Computed values

- Co2Pd2Pt3 intermetallic in C2/m: r2SCAN mean atomic volume 14 Å³/atom
- C11H14O3 in P1: r2SCAN+rVV10 mean atomic volume 8 Å³/atom; vs experiment: volume = 8.74 Å³/atom (293 K, diffraction)
- NbPdPtAl in P4mm: r2SCAN mean atomic volume 15 Å³/atom
- yttrium palladium platinum germanide (Y2PdPt3Ge4) in P-4m2: r2SCAN mean atomic volume 18 Å³/atom
- HfBaGe2O7 in C2: r2SCAN mean atomic volume 14 Å³/atom
- ordered Ba0.8Ca0.2F2 in I4/m: r2SCAN mean atomic volume 18 Å³/atom
- Ag2PbBiF8 in P-1: r2SCAN mean atomic volume 15 Å³/atom
- thulium platinum silicide (TmPtSi) in Pnma: r2SCAN mean atomic volume 18 Å³/atom
- SrMgPtAg intermetallic in R3m: r2SCAN mean atomic volume 24 Å³/atom
- tantalum molybdenum sulfide (Ta4MoS8) in P63/mmc: r2SCAN mean atomic volume 18 Å³/atom
- Ti3Zr3SiAs2 in P-62m: r2SCAN mean atomic volume 18 Å³/atom
- CrRh6Pd intermetallic in P4/mmm: r2SCAN mean atomic volume 14 Å³/atom